DFT results

Calculations on a sheet of Sn2SSe [Amm2] (4 layers) with DFT (LDA) yield a calculated electronic band gap of 0.3 eV.
Calculations on a (0 0 1) slab of ordered Hf₀.₅Ti₀.₅O₂ [P4̄2₁m, no. 113] (18.5 Å film) with HSEsol yield a calculated electronic band gap of 4.0 eV. Experimentally, Hf0.5Ti0.5O2 (orthorhombic, Pbcn) has an optical gap of 3.42 eV (film, as deposited, indirect allowed transition, XPS Hf:Ti 0.48:0.52, optical absorption).
Calculations on a (0 1 0) slab of WTiSi₂ [P6̄m2, no. 187] (7.4 Å film) with DFT-PBE yield a calculated electronic band gap of 0.0 eV.
Calculations on stishovite (SiO2) [P42/mnm] with HSE06@PBE yield a calculated electronic band gap of 7.3 eV. When it is measured, the optical gap is 8.75 eV (single crystal, 290 K, optical absorption threshold).
Calculations on the (010) surface of TiTaSi2 [P-6m2] (7.3 Å film) with DFT-PBEsol yield a calculated electronic band gap of 0.0 eV.
With HSE06@PBE, we obtain for a sheet of antimony(III) selenide (Sb₂Se₃) [Pnma, no. 62] (2 layers) a calculated electronic band gap of 1.2 eV. When bulk Sb2Se3 (Pnma) is measured, the band gap is 1.15 eV.
With DFT-r2SCAN, we obtain for a (112̄0) slab of ordered Mg₀.₂₅Zn₀.₇₅O [P3m1, no. 156] (6.5 Å film) a calculated electronic band gap of 2.2 eV. In the lab, Mg0.25Zn0.75O (alloy, wurtzite, P63mc) shows a band gap of 3.8 eV (film, 300 K, optical absorption).
Calculations on a (101̄0) slab of InAlO₃ [P6₃/mmc, no. 194] (8.5 Å film) with DFT-HSE06 yield a calculated electronic band gap of 2.9 eV.
With HSEsol, we obtain for a sheet of SnBiSbTe₄ [R3m, no. 160] (2 layers) a calculated electronic band gap of 0.7 eV.
With HSE06@PBE, we obtain for ordered In₀.₄Ga₀.₆As [C2, no. 5] a calculated electronic band gap of 0.7 eV. Experiment gives In0.4Ga0.6As (alloy, F-43m) a band gap of 0.9 eV (polycrystal, direct, n-type, extrapolated to 0 K, optical absorption).
With PBE+rVV10L, we obtain for ZrRuN₂ [R3̄m, no. 166] a calculated electronic band gap of 0.4 eV.
Calculations on a (1 0 0) slab of zinc metasilicate (ZnSiO₃) [C2/m, no. 12] (17.8 Å film) with HSE06@PBE yield a calculated electronic band gap of 3.1 eV.
With vdW-DF-cx, we obtain for a (0 0 1) slab of sodium metaantimonite (NaSbO₂) [C2/c, no. 15] (6.6 Å film) a calculated electronic band gap of 1.6 eV.
With DFT-PBE, we obtain for a (1 0 0) slab of Ni₃Pd [Pmmn, no. 59] (8.4 Å film) a calculated electronic band gap of 0.0 eV.
With HSEsol, we obtain for a sheet of MoSTe [R3m] (2 layers) a calculated electronic band gap of 0.4 eV.
Calculations on a (112̄0) slab of ordered PbSe₀.₅Te₀.₅ [R3̄m, no. 166] (8.9 Å film) with DFT-HSE06 yield a calculated electronic band gap of 1.4 eV. When bulk PbSe0.5Te0.5 (alloy, Fm-3m) is measured, the band gap is 0.3 eV (300 K, optical gap).
Calculations on a sheet of tetradymite-type Bi₂Se₂Te (3 layers) with HSE06@PBE yield a calculated electronic band gap of 1.1 eV. Experiment gives bulk Bi2Se2Te (alloy, R-3m) a band gap of 0.25 eV (ARPES at 10-80 K).
Calculations on 3C-aluminium nitride with DFT-PBE yield a calculated electronic band gap of 3.3 eV. Experimentally, it has a band gap of 5.4 eV (zincblende, indirect).
Calculations on the (010) surface of Ta2NbCN2 [Amm2] (13.7 Å film) with DFT (LDA) yield a calculated electronic band gap of 0.0 eV.
Calculations on 3R-MoS2 [R3m] with HSE06@PBE yield a calculated electronic band gap of 1.3 eV.
Calculations on a sheet of vulcanite CuTe [Pmmn] (1 layer) with r²SCAN+D3(BJ) yield a calculated electronic band gap of 0.0 eV.
With DFT-PBEsol, we obtain for a (1 0 0) slab of Ti₃Pt₃Ge₂Si [I4̄m2, no. 119] (8.4 Å film) (remark: doubtful: the gap is so narrow that the bands may be crossed or inverted) a calculated electronic band gap of 0.1 eV.
Calculations on a (0 1 0) slab of TaNb₅P₆ [Imm2, no. 44] (15.1 Å film) with DFT-PBEsol yield a calculated electronic band gap of 0.0 eV.
With DFT (LDA), we obtain for a (0001) slab of rhombohedral elemental bismuth (11.6 Å film) a calculated electronic band gap of 0.0 eV. Experimentally, bulk Bi (R-3m) has a smallest direct gap of 0.01 eV (0 K, L-point gap of a semimetal, indirect band overlap).